{"formula": "κ-Hf9W4S", "xc": "DFT-r2SCAN", "zz component of the S electric-field-gradient tensor in its principal axis system [×10²¹ V/m²]": -2.65, "ηQ(S)": 0.00, "absolute value of the nuclear quadrupole coupling constant of sulfur [MHz]": 4.44, "highest-frequency S NQR line [MHz]": 2.22}
{"formula": "Au2AgGe (gold silver germanide)", "sg": "Fm-3m", "xc": "DFT-r2SCAN", "occupation n_4p per Ge atom": 2.9, "occupied Ge 4p band center relative to the Fermi level [eV]": -4.10}
{"formula": "CsCl-type iron rhodium", "xc": "DFT-r2SCAN", "volume per atom [Å³/atom]": 13.4, "measured": "volume 13.41 Å³/atom (diffraction)"}
{"formula": "YNi2Al3", "sg": "P6/mmm", "xc": "DFT-r2SCAN", "remark": "metallic, and in good metals electrons carry most of the heat", "κe (Wiedemann–Franz, 300 K) [W m-1 K-1]": 50, "bulk-to-shear modulus ratio": 1.57, "speed of sound (longitudinal) [km s⁻¹]": 6.70, "S-wave velocity VS [km s⁻¹]": 3.93, "average acoustic velocity [km s⁻¹]": 4.36, "θD [K]": 519, "minimum lattice thermal conductivity [W m-1 K-1]": 1.3}